When YTe in P6$_{3}$/mmc is calculated with DFT (PBE), the ρ is 6.06 g cm⁻³, the E$_{coh}$ per atom is 4.64 eV/atom and the DOS(E$_{F}$) is 0.76 per eV per atom. When high-pressure CoLiPO$_{4}$ is calculated with DFT (PBE), the largest local moment is 2.48 μ_B, the J$_{s}$ is 0.00 T and the energy by which FM order is favored over the best competing order is -13 meV per magnetic atom. As measured, CoLiPO4 (olivine, Pnma) has an ordered moment of 3.35 μB (for Co). As measured, CoLiPO4 (olivine, orthorhombic, Pnma) has a saturation moment per atom of 0.5143 μB (along b, pulsed-field magnetization). When SnTe in Cmc2$_{1}$ is calculated with r2SCAN+rVV10, the mean atomic volume is 32.3 A^3/atom. When SnTe (Fm-3m) is measured, the volume is 31.45 Å³/atom (diffraction). When VLiBr$_{3}$ in R$\bar{3}$c is calculated with DFT (PBE), the ΔH$_{f}$ is -1.04 eV/atom. We ran HSEsol on KNa2Zn3Sb3 in P-6m2 and found that its magnetic moment is 0.00 μB per atom. We ran HSE06 hybrid DFT on InCuRb$_{2}$Br$_{6}$ in R3 and found that its computed electronic band gap is 2.07 eV. We ran r2SCAN meta-GGA on Nb$_{2}$RbCsO$_{6}$ in C2/m and found that its bulk modulus is 65 GPa. We ran r2SCAN meta-GGA on Cr$_{3}$AlN$_{4}$ in I4/mmm and found that its ρ is 5.64 g cm⁻³, its energy relative to the most stable decomposition products is 63 meV/atom and its E$_{coh}$ per atom is 5.14 eV/atom. We ran r2SCAN meta-GGA on IrBiLaO$_{6}$ in Pc and found that its ρ is 8.08 g cm⁻³, its energy relative to the most stable decomposition products is 19 meV/atom and its E$_{coh}$ per atom is 5.13 eV/atom. We ran vdW-DF3-opt2 on HoPd4Au3 in Pmmm and found that its ρ is 14.61 g cm⁻³ and its DOS(E$_{F}$) is 0.324 per eV per atom. We ran DFT (PBE) on ReTaSc$_{2}$C$_{4}$ in Immm and found that its bulk modulus is 224 GPa. We ran r2SCAN+U on RuTiMn$_{2}$O$_{6}$ in Ibca and found that its ΔH$_{f}$ is -2.16 eV/atom.